DFT results

formula	space group	system	theory	remark	result	observed
ordered Sc0.5Ga0.5N	R-3m	-	PBE	-	calculated band gap 0.84 eV	-
CaSrSn2O6	Amm2	-	PBE	doubtful: it includes the strain energy of another functional's geometry	formation enthalpy -2.00 eV/atom	-
Ga2AlAsSb2	P3m1	+1% biaxial strain parallel to (0001)	PBEsol	-	mean atomic volume 27.2 A^3/atom	-
BaTi2O5	C2	-3.6% equibiaxial strain in (100), other strain components zero	PBE0	-	calculated minimum direct band gap 4.674 eV	-
Cs2PtI6	Fm-3m	+2.4% biaxial strain in the (001) plane, other dimensions held	LDA	-	calculated band gap 0.47 eV	unstrained Cs2PtI6 (Fm-3m): band gap 1.3 eV (powder, experimental gap)
Si2O3H2	R-3	uniaxial strain ∥ [0001]: -1.2%	PET-OMAD-S+D3(BJ) (machine-learned potential)	-	E_strained − E_unstrained 0.089 meV/atom; stress along the uniaxial loading direction (positive for tension) -0.230 GPa	-
Mn2ReCSn	P4/mmm	-	MACE-MPA-0 (machine-learned potential)	without LO-TO splitting	ω_max(Γ) 478 cm⁻¹	-
AgLi3H8N4	I-4	+3% equibiaxial strain in (001), other strain components zero	MACE-MPA-0+D3(BJ) (machine-learned potential)	-	E_strained − E_unstrained 3.254 meV/atom; direction-averaged in-plane stress σ_ip (positive for tension) 1.832 GPa	-